In₃GaTe₂Se₂ [P3m1] by MACE-MPA-0+D3(BJ) (machine-learned potential) => ΔH_f -0.37 eV/atom
Cu₂MnSnSe₂S₂ [Fmm2], 1 + 1 superlattice by PET-OMat-S (machine-learned potential) => ΔH_f -0.38 eV/atom
fluorite-type SrCl2 [Fm-3m] by LDA (remark: doubtful: it includes the strain energy of another functional's geometry) => ΔH_f -2.72 eV/atom; vs experiment: formation enthalpy -828 kJ/mol, or -2.86 eV/atom (standard enthalpy, from Born-Haber cycle data)
DyIr₃B₂ [P6/mmm] by PBEsol => ΔH_f -0.68 eV/atom
La2AlGaO6 [P4/mmm], 1 + 1 superlattice by PBEsol => ΔH_f -3.10 eV/atom
CoPtPdNi [Pmmm] by MACE-MPA-0 (machine-learned potential) => ΔH_f -0.01 eV/atom
TaNbO₄F₂ [P4/mmm], 1 + 1 superlattice by PBE => ΔH_f -2.86 eV/atom
HfSnCO [R3m] by PBEsol => ΔH_f -1.19 eV/atom
In₄P₂SbAs [P4̄m2], 1 + 1 superlattice by WC (remark: doubtful: it includes the strain energy of another functional's geometry) => ΔH_f -0.15 eV/atom
PdNiSe₄ [P2/m] by r2SCAN (remark: doubtful: it includes the strain energy of another functional's geometry) => ΔH_f -0.29 eV/atom
cubic BaSnO3 [Pm-3m] by PBE (remark: doubtful: it includes the strain energy of another functional's geometry) => ΔH_f -2.17 eV/atom
LaThAg₄ [P6/mmm], 1 + 1 superlattice by AM05 => ΔH_f -0.20 eV/atom
tungsten trioxide (WO₃) [R3̄c] by PBEsol => ΔH_f -2.18 eV/atom; vs experiment: WO3 (monoclinic, P21/c): formation enthalpy -842.7 kJ/mol, or -2.184 eV/atom (298 K)
silver selenide (Ag₂Se) [Fm3̄m] by rSCAN (remark: doubtful: it includes the strain energy of another functional's geometry) => ΔH_f -0.07 eV/atom; vs experiment: Ag2Se (P212121): formation enthalpy -43 kJ/mol (298 K, thermochemical tables)
GeC, sheet by SCAN (remark: doubtful: it includes the strain energy of another functional's geometry) => ΔH_f 0.91 eV/atom
Mg₃O₂S [P3̄m1] by PBE (remark: doubtful: it includes the strain energy of another functional's geometry) => ΔH_f -2.09 eV/atom